Experiment gives SnCo2Mn (Fm-3m) a volume of 13.57 Å³/atom (diffraction). We ran PET-OMat-S (machine-learned potential) on Heusler SnCo<sub>2</sub>Mn and found that its volume is 13.4 Å³ per atom.
We ran PBEsol on YSi<sub>2</sub>TaS<sub>8</sub> [I-4m2, #119] and found that its volume is 20.9 Å³ per atom.
When BiYLi<sub>2</sub>Te<sub>4</sub> [P2/m, #10] is calculated with PET-MAD-S 1.6 (machine-learned potential), the volume is 29.3 Å³ per atom.
We ran MACE-MPA-0 (machine-learned potential) on Ba<sub>2</sub>SbBr [P4/mmm, #123] and found that its volume is 42.6 Å³ per atom.
We ran BEEF-vdW on RhIn2 [Fm-3m] and found that its volume is 22.3 Å³ per atom.
When tetragonal NaCa₂AsO [P4/mmm, #123] is calculated with r²SCAN+D3(BJ), the volume is 19.1 Å³ per atom.
When TlIrZrMg [F-43m, #216] is calculated with HSE06, the volume is 18.1 Å³ per atom.
When AlW<sub>4</sub>Ge [I422, #97] is calculated with PBEsol, the volume is 15.1 Å³ per atom.
We ran BLYP on WTa<sub>3</sub> [Pm-3n, #223] and found that its volume is 18.5 Å³ per atom.
We ran MACE-MPA-0 (machine-learned potential) on FeMnCo<sub>2</sub>Sc<sub>2</sub>Ge<sub>4</sub> [C222, #21] (remark: not the ground state) and found that its volume is 15.1 Å³ per atom.
We ran PBEsol on GaPdIr<sub>2</sub> [P4/mmm, #123] and found that its volume is 14.1 Å³ per atom.
When HfPb<sub>2</sub>OS<sub>3</sub> [Immm, #71] is calculated with MACE-MPA-0 (machine-learned potential), the volume is 22.4 Å³ per atom.
We ran PBEsol+SOC on YTa2Si2C [P4/mmm] and found that its volume is 16.5 Å³ per atom.
We ran LDA on Al<sub>2</sub>NaKSi<sub>2</sub> [P4mm, #99] and found that its volume is 21.9 Å³ per atom.
When eta-Hf3N2 [R-3m] is calculated with MS-PBEl, the volume is 13.8 Å³ per atom.
We ran PBEsol on MgCaSrPAs [Cmc2<sub>1</sub>, #36] (at p = 1 GPa) and found that its volume is 24.7 Å³ per atom.